Computed values

Task: estimate the DFT-LDA result for ZnPbSSe [P3m1].
Answer: volume 27.4 Å³ per atom

Q: What does revPBE+D3(BJ) give for trigonal Se [P3221]?
A: The volume is 23.3 Å³ per atom.
As measured, it has a volume of 26.10 Å³/atom (diffraction).

Task: estimate the DFT (PBE) result for orthorhombic Si3CGe2 [Imm2, no. 44] ([010] axis strained uniaxially by +2%).
Answer: volume 17.6 Å³ per atom

Q: What does r2SCAN meta-GGA give for tetragonal ordered Hf0.5Zr0.5O2 [I-4m2, no. 119]?
A: The volume is 14.1 Å³ per atom.

Task: estimate the rSCAN result for cubic SrTiO3 ([110] axis strained uniaxially by +2%).
Answer: volume 12.1 Å³ per atom
Measurements on unstrained SrTiO3 (Pm-3m) find a volume of 11.91 Å³/atom (diffraction).

Q: What does DFT (PBEsol) give for monoclinic BaSnP2O8 [C2/m, no. 12] ([001] axis strained uniaxially by +0.8%)?
A: The volume is 14.2 Å³ per atom.
Measurements on unstrained BaSnP2O8 (C2/m) find a volume of 14.13 Å³/atom (293 K, diffraction).

Task: estimate the SevenNet-0 (machine-learned potential) result for trigonal KCdLuH6 [P3m1, no. 156] (remark: doubtful: it relaxed to a cell whose proportions differ from the given one's by over 8%).
Answer: volume 12.2 Å³ per atom

Task: estimate the SevenNet-l3i5+D3(BJ) (machine-learned potential) result for MgZnO2 [P-6m2].
Answer: volume 11.3 Å³ per atom

Task: estimate the MACE-MPA-0 (machine-learned potential) result for orthorhombic SnF2 (remark: doubtful: it relaxed to a cell whose proportions differ from the given one's by over 8%).
Answer: volume 20.4 Å³ per atom
When it is measured, the volume is 18.11 Å³/atom (diffraction).

Task: estimate the MACE-MPA-0 (machine-learned potential) result for Ti3Sn [Cmcm] (+1% biaxial strain in the (010) plane).
Answer: volume 18.0 Å³ per atom

Q: What does DFT (PBEsol) give for monoclinic PtCo3Sn2Si2 [Pm, no. 6]?
A: The volume is 14.8 Å³ per atom.

Q: What does CHGNet 0.3.0+D3(BJ) (machine-learned potential) give for hexagonal ZnS?
A: The volume is 19.5 Å³ per atom.
In the lab, it shows a volume of 19.81 Å³/atom (diffraction).

Task: estimate the MACE-MPA-0 (machine-learned potential) result for trigonal Ti5NbC3N3 [P3m1, no. 156].
Answer: volume 10.0 Å³ per atom

Task: estimate the PET-OMat-S+D3(BJ) (machine-learned potential) result for rhombohedral ordered Ga0.875Al0.125P0.25As0.75 [R3, no. 146] (+2.4% (0001) biaxial strain).
Answer: volume 21.0 Å³ per atom

Q: What does PET-OMAD-S (machine-learned potential) give for zinc blende CuBr (+3% (001) biaxial strain)?
A: The volume is 22.0 Å³ per atom.
Experiment gives unstrained CuBr (F-43m) a volume of 23.09 Å³/atom (diffraction).

Task: estimate the MACE-MPA-0 (machine-learned potential) result for Fe6GaSn [P4/mmm] (at 10 GPa).
Answer: volume 12.3 Å³ per atom

Q: What does PET-MAD-S 1.6 (machine-learned potential) give for otavite (CdCO3) [R-3c]?
A: The volume is 11.5 Å³ per atom.
When it is measured, the volume is 11.39 Å³/atom (diffraction).

Q: What does r²SCAN+D3(BJ) give for orthorhombic ordered W0.25Mo0.75S2 [Imm2, no. 44] ([001] axis strained uniaxially by -3%)?
A: The volume is 17.6 Å³ per atom.

Q: What does PBE+D3 give for rhombohedral ordered AlSe0.5S0.5 [R3m, no. 160]?
A: The volume is 23.5 Å³ per atom.

Task: estimate the EAM (force field) result for Cu3Mg [P-3m1] (at 2 GPa).
Answer: volume 14.6 Å³ per atom

Q: What does r2SCAN meta-GGA give for monoclinic ordered Mg0.5Zn0.5GeO2 [Pm, no. 6] (Pm-ordered, unlike-pair fraction 58%)?
A: The volume is 13.6 Å³ per atom.

Q: What does DFT (PBEsol) give for AlB2-type MgB2 [P6/mmm]?
A: The volume is 9.5 Å³ per atom.
In the lab, it shows a volume of 9.68 Å³/atom (diffraction).

Q: What does EAM (force field) give for D023 ZrAl3 (under 15 GPa)?
A: The volume is 16.1 Å³ per atom.
As measured, ZrAl3 (I4/mmm) at ambient pressure has a volume of 17.28 Å³/atom (diffraction).

Q: What does r2SCAN meta-GGA give for monoclinic InCuO [C2/c, no. 15] (under 10 GPa)?
A: The volume is 15.3 Å³ per atom.

Task: estimate the MACE-MPA-0 (machine-learned potential) result for monoclinic Pb2MnS3 [C2/m, no. 12] (-0.8% (100) biaxial strain).
Answer: volume 23.4 Å³ per atom

Q: What does SevenNet-0 (machine-learned potential) give for tetragonal CaZrO3 [P4mm, no. 99]?
A: The volume is 14.9 Å³ per atom.
As measured, CaZrO3 (Pm-3m) has a volume of 12.99 Å³/atom (diffraction).

Q: What does PET-OMAD-S (machine-learned potential) give for tetragonal Li2CaI4 [P-42m, no. 111]?
A: The volume is 38.4 Å³ per atom.

Task: estimate the GFN1-xTB (tight binding) result for orthorhombic Ti4CN3 [Cmmm, no. 65] (-1% (001) biaxial strain).
Answer: volume 9.3 Å³ per atom

Q: What does MACE-MPA-0 (machine-learned potential) give for rhombohedral CdB2ZrO6 [R-3, no. 148] (+2% (0001) biaxial strain)?
A: The volume is 11.6 Å³ per atom.

Q: What does GFN1-xTB (tight binding) give for rhombohedral ordered Ge0.2Si0.8 [R3m, no. 160]?
A: The volume is 22.4 Å³ per atom.

Task: estimate the PET-OMat-S (machine-learned potential) result for Fe6PtAu [P4/mmm].
Answer: volume 13.2 Å³ per atom

Task: estimate the DFT (PBE) result for γ-Ag3SI.
Answer: volume 24.1 Å³ per atom
Experimentally, it has a volume of 23.06 Å³/atom (diffraction).